Calculated properties

1. orthorhombic Cr<sub>2</sub>VI<sub>6</sub> (Pnnm): r2SCAN+U+rVV10 formation energy -0.57 eV per atom
2. rhombohedral Zr<sub>3</sub>Ag<sub>2</sub>B<sub>4</sub> (R-3m): DFT-r2SCAN formation energy -0.68 eV per atom
3. Ni3In2Bi5 (P4/mmm): r2SCAN+rVV10 formation energy 0.07 eV per atom
4. rhombohedral SmFeO<sub>3</sub> (R3c): DFT-r2SCAN formation energy -2.75 eV per atom [expt.: SmFeO3 (Pnma): formation enthalpy = -1367 kJ/mol (compiled experimental thermochemistry)]
5. orthorhombic In<sub>2</sub>SiO<sub>5</sub> (Immm): DFT-r2SCAN formation energy -2.02 eV per atom
6. dolomite CaMg(CO<sub>3</sub>)<sub>2</sub>: DFT-r2SCAN formation energy -2.33 eV per atom [expt.: formation enthalpy = -2326.3 kJ/mol (dolomite, 298 K)]
7. Ge2SiS6 (I-42d): r2SCAN+rVV10 formation energy -0.52 eV per atom
8. tetragonal Ti<sub>2</sub>AsF (I4/mmm): r2SCAN+rVV10 formation energy -1.60 eV per atom
9. Cr2Te2O9 (C2/c): r2SCAN+rVV10 formation energy -1.56 eV per atom
10. orthorhombic Mn<sub>3</sub>Co<sub>2</sub>Ga (Cmmm): DFT-r2SCAN formation energy -0.23 eV per atom
11. monoclinic NaFe<sub>4</sub>In<sub>2</sub>SbO<sub>12</sub> (P2<sub>1</sub>/c): r2SCAN+U formation energy -1.77 eV per atom
12. Ag2CdO4 (I41/a): DFT-r2SCAN formation energy -0.47 eV per atom